Calculated properties

Within r²SCAN, CeZr3C2N2 [R-3m] is found to have a volume per atom of 13.5 A^3/atom. a TiRu3(211) slab [Pm-3m] was studied in r²SCAN, where its E_vac − EF equals 4.35 eV. a TiCo6Ge6(20-21) slab [P6/mmm] was studied in r²SCAN, where its surface energy per unit area equals 1.57 J/m2. Within r²SCAN, NaLuPt6Ag2B2 [R3m] is found to have a heat of formation of -0.57 eV per atom. Within an estimate of Ce³⁺'s light (r²SCAN+U ΔSCF and a learned potential's force constants, scaled to measurement), BaSi2O5 [Pnma] is found to have an estimated Eem (Ce³⁺, 5d→4f) of 3.89 eV. Within r²SCAN+rVV10, K4Ba8SbAs3O4 [P1] is found to have a magnetization M of 0.00 μB per atom. aragonite-type lanthanum orthoborate (element: O, temperature: 1200, vacancies: 2) was studied in PET-MAD corrected by r²SCAN, by classical dynamics, where its base-10 logarithm of the partial ionic conductivity of oxygen at 1200 K with 2% of O sites unoccupied (value or upper bound) equals -1.95 log₁₀ of S/cm and its Arrhenius barrier E_act for O diffusion at a vacancy fraction of 2% on O sites, by MD with a DFT-corrected force field equals 0.75 eV. TlAg16Ga7B8O32 [P1] was studied in r²SCANh, where its heat of formation equals -1.41 eV per atom. Within r²SCAN, Ti2VC3 [P-3m1] is found to have a magnetization M of 0.00 μB per atom. The (110) surface of CdZnTe2 [I-42d] was studied in the study of adsorption in HSE06 (starting from r²SCAN+rVV10's structures), where its HSE06 adsorption energy of CO equals -0.15 eV. Within r²SCAN+rVV10, a HgBe4Te5(170) slab [C222] is found to have a surface energy per unit area of 0.51 J/m2. H_i in IrAl3 [P63/mmc] was studied in r²SCAN, where its binding energy for single-H insertion equals 0.28 eV, its volume change on inserting one H atom equals 1.2 Å^3 and its net spin moment change of the simulation cell after inserting one hydrogen atom equals 0.00 μB. HfRu3 [Cmcm] was studied in r²SCAN, where its bulk modulus equals 228 GPa. Within r²SCAN+rVV10, Ba3Ga2C12 [P-6m2] is found to have a density ρ of 4.61 g/cm3, a decomposition energy ΔEd (compound minus competing phases) of -1 meV/atom, an atomization energy per atom of 6.44 eV per atom and a D(EF) of 0.27 per eV per atom. The (110) surface of GaAlF6 [Fm-3m] was studied in r²SCAN, where its surface energy per unit area equals 0.93 J/m2. Within r²SCAN, the (0001) surface of Gd6CrO12 [R-3] (on: anion) is found to have a H adsorption energy at an anion site of -2.08 eV. Within r²SCAN, the (001) surface of orthorhombic Ba2SiO4 [Pnma] is found to have a non-dissociative H2 adsorption energy with the r2SCAN functional of -0.10 eV. Ti10C9N [P4/m] (slab: large) was studied in r²SCAN, where its adsorption energy E_ads of H at the r2SCAN level equals -0.44 eV. Within r²SCAN, the (100) surface of Nd3AlBr3 [Pm-3m] (remark: on the Nd2AlBr side of (100), nearest to Al and Nd) is found to have an energy barrier for dissociating gaseous H2 on the surface (r²SCAN) of 0.34 eV, a dissociation barrier of adsorbed H2 (r2SCAN) of 0.61 eV, a transition-state energy ETS for dissociative adsorption of H2 (r²SCAN) of 0.34 eV and an E_ads(dissociated H2, adjacent fragments, r2SCAN) of -0.03 eV. copper dinitrate [Fdd2] was studied in r²SCAN+U+rVV10, where its density ρ equals 2.49 g/cm3 and its decomposition energy ΔEd (compound minus competing phases) equals 32 meV/atom. Within r²SCAN, Ni14Cu10Ag3 [P-3m1] (remark: the magnetic order is undecided) is found to have a magnetization M of 0.23 μB per atom. Within r²SCAN, Hf5Ge3B [P63/mcm] is found to have a calculated VBM–CBM gap of 0.00 eV. Within r²SCAN+rVV10, Ba2P [P63/mmc] is found to have a G of 5 GPa and a modulus of elasticity in tension of 13 GPa. Within HSE06, ordered Mg0.2Hg0.8S [I-4m2] is found to have a Nv*K* for holes (HSE06) of 1.2, a mh* in the lightest direction (HSE06) of 0.93 m_0, a largest eigenvalue of the HSE06 hole effective mass tensor of 2.16 m_0, a smallest HSE06 direct gap between the top two valence bands near the band edge of 0.02 eV, an assured hole complexity factor calculated with the HSE06 hybrid functional of 1.2 and an assured hole density-of-states effective mass (HSE06) of 1.32 m_0. Within r²SCAN+rVV10, lithium aluminum ditelluride [Pna21] is found to have a G of 14 GPa and a modulus of elasticity in tension of 37 GPa. an orthorhombic rhenium(IV) oxide(100) slab was studied in r²SCAN, where its surface energy per unit area equals 2.01 J/m2. ScCo6Ge6 [P6/mmm] was studied in r²SCAN, where its volume per atom equals 12.8 A^3/atom. Within r²SCAN, La3YSi4O13 [P-1] is found to have a density ρ of 4.81 g/cm3, a decomposition energy ΔEd (compound minus competing phases) of 56 meV/atom and an atomization energy per atom of 6.79 eV per atom. HfNi3Cu2 [R3m] was studied in r²SCAN, where its magnetization M equals 0.00 μB per atom. α-Hg2Te2O7 was studied in HSE06, where its calculated smallest direct band-gap energy Eg,dir equals 3.09 eV and its calculated band gap in the presence of spin-orbit coupling equals 3.04 eV. Within r²SCAN, Be3AsN [Pm-3m] is found to have a density ρ of 4.12 g/cm3, a decomposition energy ΔEd (compound minus competing phases) of 457 meV/atom and an atomization energy per atom of 4.05 eV per atom. Ca17CuMo5ReO36 [P1] was studied in HSE06, where its calculated VBM–CBM gap equals 2.13 eV.